{"formula": "orthorhombic O4TaTi", "sg": "Pmmm", "xc": "r2SCAN meta-GGA", "volume per atom [Å³ per atom]": 11}
{"formula": "SnO2", "sg": "Fd-3m", "xc": "DFT (PBEsol)", "volume per atom [Å³ per atom]": 29, "measured": "SnO2 (P42/mnm): volume = 11.92 Å³/atom (diffraction)"}
{"formula": "trigonal Al2B4N5P", "sg": "P3m1", "case": "under 1.5 GPa pressure", "xc": "rev-vdW-DF2", "volume per atom [Å³ per atom]": 11}
{"formula": "rhombohedral As4GaSb3", "sg": "R3m", "xc": "DFT (PBE)", "volume per atom [Å³ per atom]": 35}
{"formula": "orthorhombic O2Si", "sg": "C2221", "case": "-3% equibiaxial strain in (100)", "xc": "MACE-MPA-0 (machine-learned potential)", "volume per atom [Å³ per atom]": 15, "measured": "unstrained O2Si (C2221): volume = 15.08 Å³/atom (diffraction)"}
{"formula": "Al2PAs", "sg": "Ima2", "xc": "RPBE", "volume per atom [Å³ per atom]": 23}
{"formula": "cubic Bi2Hg3", "sg": "Pn-3m", "xc": "DFT (PBE)", "volume per atom [Å³ per atom]": 36}
{"formula": "hexagonal Ga3LaPd2", "sg": "P6/mmm", "case": "-1.2% equibiaxial strain in (10-10)", "xc": "DFT (PBEsol)", "volume per atom [Å³ per atom]": 18, "measured": "unstrained Ga3LaPd2 (P6/mmm): volume = 18.29 Å³/atom (diffraction)"}
{"formula": "rhombohedral AuSbSeTe", "sg": "R3m", "xc": "DFT (PBEsol)", "volume per atom [Å³ per atom]": 24}
{"formula": "tetragonal O6Pb2SnTi", "sg": "P4mm", "case": "-3% equibiaxial strain in (001)", "xc": "PET-OMat-S (machine-learned potential)", "volume per atom [Å³ per atom]": 15}
{"formula": "tetragonal CHfNNb", "sg": "P4/mmm", "xc": "r2SCAN meta-GGA", "volume per atom [Å³ per atom]": 11}
{"formula": "trigonal AlAs2In2Sb", "sg": "P3m1", "case": "under 6 GPa pressure", "xc": "DFT (PBE)", "volume per atom [Å³ per atom]": 27}
{"formula": "cubic BiDyPt", "sg": "F-43m", "xc": "PET-OMat-S (machine-learned potential)", "volume per atom [Å³ per atom]": 26}
{"formula": "fcc W", "xc": "DFT (PBE)", "volume per atom [Å³ per atom]": 16, "measured": "W (Im-3m): volume = 15.85 Å³/atom (diffraction)"}
{"formula": "tetragonal BaF4Sr", "sg": "P4/mmm", "case": "-1% equibiaxial strain in (100)", "xc": "PBE+D3(BJ)", "volume per atom [Å³ per atom]": 18}
{"formula": "CaCu5-type YCu5", "sg": "P6/mmm", "xc": "PET-OMat-S (machine-learned potential)", "volume per atom [Å³ per atom]": 15, "measured": "volume = 14.76 Å³/atom (diffraction)"}
{"formula": "VTiCN", "sg": "R3m", "case": "-1.2% uniaxial strain along [0001]", "xc": "DFT (PBEsol)", "volume per atom [Å³ per atom]": 9}
{"formula": "tetragonal Ge2O6TiZr", "sg": "P4/mmm", "case": "under 4 GPa pressure", "xc": "DFT-LDA", "volume per atom [Å³ per atom]": 12}
{"formula": "tetragonal Cs2HgO2", "sg": "I4/mmm", "case": "+2% equibiaxial strain in (001)", "xc": "DFT (PBE)", "volume per atom [Å³ per atom]": 31, "measured": "unstrained Cs2HgO2 (I4/mmm): volume = 27.46 Å³/atom (diffraction)"}
{"formula": "ε-CoSi", "xc": "LAK", "volume per atom [Å³ per atom]": 11}
{"formula": "tetragonal Al2CoNi", "sg": "P4/mmm", "case": "-1.2% equibiaxial strain in (110)", "xc": "DFT (PBEsol)", "volume per atom [Å³ per atom]": 11}
{"formula": "monoclinic PdSeTe", "sg": "C2/m", "case": "ε_[010] = +0.75%, uniaxial", "xc": "PET-OMat-S (machine-learned potential)", "volume per atom [Å³ per atom]": 23}
{"formula": "monoclinic Ge3Si3Sn2", "sg": "Cm", "xc": "PET-OMat-S (machine-learned potential)", "volume per atom [Å³ per atom]": 25}
{"formula": "rhombohedral Ge3Se3Sn2Te2", "sg": "R3m", "case": "ε_[010] = -1.2%, uniaxial", "xc": "DFT (PBEsol)", "volume per atom [Å³ per atom]": 25}
{"formula": "monoclinic Al2MoW", "sg": "C2/m", "xc": "r2SCAN meta-GGA", "volume per atom [Å³ per atom]": 15}
{"formula": "hexagonal perovskite BaS3V", "xc": "PET-OMat-S (machine-learned potential)", "volume per atom [Å³ per atom]": 22, "measured": "volume = 21.97 Å³/atom (diffraction)"}
{"formula": "Ni4Zn", "sg": "R-3m", "case": "-0.8% uniaxial strain along [0001]", "xc": "DFT (PBE)", "volume per atom [Å³ per atom]": 11}
{"formula": "rock-salt SbSn", "xc": "DFT (PBE)", "volume per atom [Å³ per atom]": 30, "measured": "volume = 28.79 Å³/atom (diffraction)"}
{"formula": "hexagonal Co3Ge2Nb3Si", "sg": "P-62m", "xc": "DFT (PBEsol)", "volume per atom [Å³ per atom]": 14}
{"formula": "SnMgS2", "sg": "P4mm", "xc": "rev-vdW-DF2", "volume per atom [Å³ per atom]": 24}
{"formula": "tetragonal GeS4Sb2", "sg": "I-4m2", "case": "under 4 GPa pressure", "xc": "DFT-LDA", "volume per atom [Å³ per atom]": 21}
{"formula": "La2Bi", "sg": "I4/mmm", "xc": "CHGNet 0.3.0 (machine-learned potential)", "volume per atom [Å³ per atom]": 35}